scandium copper titanium oxide ScCuTi2O6 (space group I-42m) | PBE+U | computed bandgap 1.55 eV
cubic perovskite LaAlO3 | GW (G₀W₀@PBE) | computed bandgap 4.77 eV; vs expt.: LaAlO3 (perovskite): band gap 5.6 eV (d-state bandgap)
lead hafnium zirconium oxide Pb3HfZr2O9 (space group Cmmm) | DFT-PBE | computed bandgap 2.39 eV
sodium lanthanum titanium oxide NaLaTi2O6 (space group P4/mmm), ε_[010] = +2.4%, uniaxial | TPSS | computed bandgap 2.18 eV
yttrium gallium aluminum nitride Y3Ga2Al3N8 (space group P3m1) | HSE06@PBE | computed bandgap 2.55 eV
Mg6Zn2Te7Se (space group Imm2), under biaxial strain of -2.25% in the (001) plane, other dimensions fixed | DFT-PBEsol | computed bandgap 0.48 eV
PbGe2SiO8 (space group P2) | HSE06@PBE | computed bandgap 2.40 eV
Hg2TeS (space group P-4m2), with the lattice vectors of Cd2TeS | BLYP | computed bandgap 0.00 eV
sodium tungsten oxide NaW2O6 (space group Fm-3m) | DFT (r2SCAN) | computed bandgap 0.00 eV
GaY5N6 (space group Amm2) | HSE06@PBE | computed bandgap 1.63 eV
TaSbO5 (space group P1), P1 order with 33% unlike pairs | HSE06@PBE | computed bandgap 3.71 eV
Ga3AsSb2 (space group I-4m2), -2.4% uniaxial strain along [001] | DFT-PBEsol | computed bandgap 0.00 eV
matlockite-type BaFBr (space group P4/nmm) | DFT-PBEsol | computed bandgap 4.73 eV; vs expt.: band gap 8.3 eV (excitation spectrum threshold)
W4SSe7 (space group P3m1), +1% biaxial strain in the (0001) plane | rev-vdW-DF2 | computed bandgap 0.70 eV
chromium selenide CrSe2 (space group P-3m1) | HSEsol | computed bandgap 0.00 eV; vs expt.: CrSe2 (1H (trigonal prismatic) monolayer, P63/mmc): band gap 0.75 eV (monolayer, film, nanostructure, scanning tunneling spectroscopy)
lutetium rhodium boride LuRh3B2 (space group P6/mmm) | DFT-PBEsol | computed bandgap 0.00 eV
Ga2AlAs2Sb (space group I-4m2) | DFT-PBE (remark: doubtful: the gap is so narrow that the bands may be crossed or inverted) | computed bandgap 0.13 eV
lanthanum scandium aluminum oxide La2ScAlO6 (space group I4/m) | DFT-PBE | computed bandgap 3.43 eV
cadmium tin copper oxide CdSnCu2O4 (space group C2) | r2SCAN+D3(BJ) | computed bandgap 0.17 eV
2H-PbI2 (space group P-3m1) | PBE0 | computed bandgap 3.54 eV; vs expt.: band gap 2.32 eV (hexagonal, 298 K)
Pb3O2Se (space group I4/mmm) | revPBE | computed bandgap 0.00 eV
rock-salt ScN (space group Fm-3m), with the lattice vectors of HfN | DFT-PBEsol | computed bandgap 0.00 eV; vs expt.: unstrained ScN (Fm-3m): band gap 0.9 eV
SiO2 (space group P6_222) | PBE0 | computed bandgap 8.12 eV; vs expt.: SiO2 (amorphous, fused silica): band gap 9.0 eV (298 K)
4H-SnS2 (space group P6_3mc) | DFT (LDA) | computed bandgap 0.70 eV; vs expt.: band gap 2.22 eV (4-layer polytype, optical absorption)